Calculated properties

When CsYCdBr6 (P312) is calculated with DFT-r2SCAN (remark: doubtful), the hole effective mass (harmonic mean over directions) is 4.114 m_0. We ran DFT-r2SCAN on Lu incorporated on the Ru sublattice in CsCl-type ruthenium monoaluminide (1/16 substitution) and found that its electronic DOS in a window of about ±0.4 eV centered on the Fermi energy is 0.709 states/eV per atom. We ran DFT-PBEsol on Pb substituting for Cu in RbUCuS3 (Cmcm) (1 in 6) and found that its lattice parameter along the a axis is 3.963 Å, its cell parameter along the b axis is 14.68 Å, its lattice constant c is 10.12 Å, its ⟨d⟩ from the doped site to its 4 NNs is 2.782 Å and its change in cell volume per atom is 3.187 %. We ran DFT-PBEsol on the (010) surface of CrRu2 (Pnma) (4.0 Å film) and found that its net magnetization is 0.37 Bohr magnetons per atom. When Sc incorporated on the Hf sublattice (site 2 of 4) in Hf4S5Se3 (P3m1) (1/12 substitution) is calculated with HSE06+D3(BJ), the calculated energy of the lowest unoccupied state relative to the highest occupied state is 0.000 eV. We ran DFT-HSE06 on a thin (110)-oriented layer of WIr2Al (thickness ~10 Å, Cu replacing the outermost Al atoms) and found that its calculated band gap is 0.00 eV. When Re substituting for Nb (7-fold site) in Nb5Se4 (I4/m) (1 in 15) is calculated with DFT-HSE06, the ΔE_sub is 2.48 eV. We ran DFT-HSE06 on a neutral Ni vacancy defect in YNi4In (F-43m) (24-atom supercell) and found that its electronic DOS in a window of about ±0.4 eV centered on the Fermi energy is 0.476 states/eV per atom. When the (11-20) surface of GaBP2 (P3m1) (5.2 Å film) is calculated with DFT-PBEsol, the E_vac − E_VBM is 5.15 eV. When the (100) surface of CsRbSb2S4 (C2) (15.8 Å film) is calculated with DFT-PBEsol, the E_vac − E_CBM is 2.47 eV. We ran SevenNet-l3i5 (machine-learned potential) on Co5Sb4 (I4/m) and found that its formation enthalpy is -0.13 eV/atom. We ran DFT-r2SCAN on the (001) surface plane of Sr3Au2Sn2 (C2/m) (film thickness 7.6 Å) and found that its electronic DOS in a window of about ±0.2 eV centered on the Fermi energy is 0.871 states/eV per atom. When a (010) film of Pd5Ag (about 12 Å thick, with Pt for the outermost Pd) is calculated with DFT-HSE06, the electronic DOS in a window of about ±0.2 eV centered on the Fermi energy is 0.794 states/eV per atom. When Se incorporated on the Ni sublattice in nickel orthogermanate (Ni2GeO4) (Fd-3m) (doped with 12.5% selenium) is calculated with r²SCAN+rVV10, the net spin magnetization integrated over the cell is 14 Bohr magnetons and the largest local spin magnetic moment μ_spin is 1.687 Bohr magnetons. When Gd2V2O7 (P-1) is calculated with DFT-HSE06 (remark: not the ground state), the calculated energy of the lowest unoccupied state relative to the highest occupied state is 2.366 eV and the largest local spin magnetic moment μ_spin is 6.923 Bohr magnetons. We ran LAK on Zn incorporated on the Al sublattice (site 1 of 3) in AgAl (P3m1) (doped with 16.7% zinc) and found that its electronic DOS in a window of about ±0.4 eV centered on the Fermi energy is 0.307 states/eV per atom. When Sb incorporated on the Hg sublattice in CsLiHgTe2 (I-4m2) (1/5 substitution) is calculated with TASK, the net spin magnetization integrated over the cell is 0.973 Bohr magnetons and the largest local spin magnetic moment μ_spin is 0.199 Bohr magnetons. When a neutral Zr vacancy (site 1 of 4) in Zr8Ga4CN3 (P-3m1) (48-atom cell) is calculated with DFT-PBEsol, the electronic DOS in a window of about ±0.4 eV centered on the Fermi energy is 0.375 states/eV per atom. When Ga substituting for In in wurtzite InAs (P63mc) (1 in 18) is calculated with DFT-r2SCAN, the ΔE_sub is 0.01 eV. We ran HSEsol on the (11-20) surface plane of Al2PSb (R3m) (film thickness 10.3 Å) and found that its E_vac − E_CBM is 4.39 eV. We ran HISS on the (10-10) surface plane of AgCuNiSn (R-3m) (film thickness 3.8 Å) and found that its calculated band gap is 0.00 eV. We ran rev-vdW-DF2 on the (110) surface plane of TiAgAl2 (P4mm) (film thickness 10.5 Å) (remark: doubtful: it includes the strain energy of another functional's geometry) and found that its E_surf is 1.38 J m-2. We ran DFT-PBEsol on the (010) surface plane of Al2BAs3 (Imm2) (film thickness 22.8 Å) and found that its E_vac − E_VBM is 4.63 eV. We ran PBEsol+DMFT on the (010) surface of ZrTiPt2Si2 (Pmc21) (14.9 Å film) and found that its calculated band gap is 0.00 eV. When HfZrSn (P-62m) is calculated with DFT-HSE06, the electronic DOS in a window of about ±0.2 eV centered on the Fermi energy is 0.392 states/eV per atom. We ran DFT-PBEsol on FeCoB (Ima2) and found that its net magnetization is 0.96 Bohr magnetons per atom. When a neutral Ge vacancy defect (site 6 of 6) in Ge6SSe4Te (P1) (24-site supercell, all Δμ = 0 relative to the elemental phases) is calculated with DFT-PBEsol, the ΔE_f is 0.41 eV. When the (001) surface plane of Bi2SO6 (C2/c) (film thickness 11.7 Å) is calculated with DFT-r2SCAN, the E_vac − E_CBM is 2.29 eV. We ran DFT-HSE06 on low-temperature orthorhombic La2NiO4 (remark: doubtful: the run may have ended in a false, metastable or unconverged electronic or spin state) and found that its largest local spin magnetic moment μ_spin is 0.491 Bohr magnetons. In experiments on it, the ordered moment is 1.7 μB (for Ni, roughly, by neutron diffraction). We ran HISS on the (11-20) surface plane of Ba6Pd2Zn (P-31m) (film thickness 7.9 Å) (remark: doubtful: it includes the strain energy of another functional's geometry) and found that its E_surf is 0.42 J m-2. We ran DFT-PBEsol on the (100) surface of ScRhCu2 (I4/mmm) (3.7 Å film) and found that its calculated band gap is 0.00 eV. When the (010) surface plane of Ca2ZrSnS6 (P21/c) (film thickness 10.5 Å) is calculated with DFT-PBEsol, the E_vac − E_CBM is 5.16 eV.